Computed values

* ZnInGaSe₃Te (P1): WC V/N 27.2 Å³ per atom
* ordered Mg₀.₇₅Cd₀.₂₅O (P-6m2): HSE06 hybrid DFT density 4.172 g/cm³, avg. NN distance r_NN 2.061 angstrom, a 3.622 angstrom, unit cell dimension c 8.734 angstrom, ⟨d⟩ from the Cd site to its 5 NNs 2.189 angstrom
* Li5AgSb2O8 (P-4): DFT (PBEsol) CBM effective mass 0.43 m_0
* BaZnGe (P6₃/mmc), +2.4% biaxial strain parallel to (0001), zero out-of-plane strain: HSEsol DOS near E_F (about ±0.2 eV) 0.094 states/eV per atom, energy difference ΔE with respect to the unstrained lattice 11.55 meV/atom, mean in-plane normal stress in the tension-positive convention 2.753 GPa
* Sb₄S₅ (P2₁): HSE06+D3(BJ) theoretical direct gap E_g,dir 2.204 eV
* calcium orthostannate (Pbam): vdW-DF3-opt1 V/N 13.0 Å³ per atom; vs observed: volume 13.02 Å³/atom (diffraction)
* Pb₃Zr₂HfO₉ (P3m1): DFT (PBEsol) formation enthalpy -2.54 eV per atom
* RuNiSn₄ (R-3m): HSE06 hybrid DFT V/N 20.4 Å³ per atom
* BaSrTa₂O₆ (P4/mmm): DFT (PBEsol) (remark: without LO-TO splitting) maximum zone-center phonon frequency (no LO-TO splitting) 667 cm-1
* MgTi₂W (P4/mmm): HISS DOS near E_F (about ±0.2 eV) 0.597 states/eV per atom, mean magnitude of the group velocity on the Fermi surface 2.732 10⁵ m/s
* MgHgCdS₃ (Imm2): mTASK CBM effective mass 0.26 m_0
* Ge3Si6C (Cm), -1.5% uniaxial strain along [001]: DFT (PBEsol) V/N 18.5 Å³ per atom
* HfIrPtNi (Pmmm): HSE06 hybrid DFT formation enthalpy -0.95 eV per atom
* L10-ordered IrMn, under uniaxial strain of +0.75% in the [001] direction: SevenNet-l3i5 (machine-learned potential) highest Γ-point phonon frequency of the simulation cell 196.9 cm-1, energy difference ΔE with respect to the unstrained lattice 0.507 meV/atom, axial stress under uniaxial loading (tensile positive) 1.661 GPa
* GdSeF (P4/nmm): r2SCAN meta-GGA CBM effective mass 0.38 m_0
* Ca₂CoZnO₂Se₂ (P3m1): DFT-LDA (remark: not the ground state) magnetic moment per atom 0.34 μ_B/atom
* GaAl3Sb3As (Pmm2): PET-MAD-S 1.6 (machine-learned potential) aggregate compressional wave velocity V_P 4.614 km/s, shear sound speed (polycrystalline) 2.618 km/s, Θ_D (elastic) 286.4 K
* Mg6Hf2ZrIn3 (C2/m), at 2 GPa: SCAN+rVV10 DOS near E_F (about ±0.4 eV) 0.422 states/eV per atom
* B₅PAs₂Sb₂ (Imm2): HSE06 hybrid DFT theoretical direct gap E_g,dir 1.631 eV
* MgBiSbF₁₂ (P1): HSE06+D3(BJ) formation enthalpy -2.42 eV per atom
* ordered CdS₀.₅Te₀.₅ (I4₁/amd): HSE06 hybrid DFT theoretical E_g 0.00 eV
* NaCaMgInBr6 (R3): DFT (PBEsol) lowest q = 0 optical phonon frequency ν_opt (minus sign if imaginary) 39.10 cm-1, one-third of the trace of the high-frequency dielectric tensor 3.766, orientationally averaged refractive index in the long-wavelength limit 1.941, linear birefringence (e-ray index minus o-ray index) -0.042
* InAl₂P₃ (Immm): DFT-LDA DOS near E_F (about ±0.2 eV) 0.434 states/eV per atom
* SrNbNO₂ (I4cm): DD-RSH-CAM theoretical E_g 3.60 eV; vs observed: SrNbNO2 (alloy, I4/mcm): band gap 1.9 eV (optical absorption edge)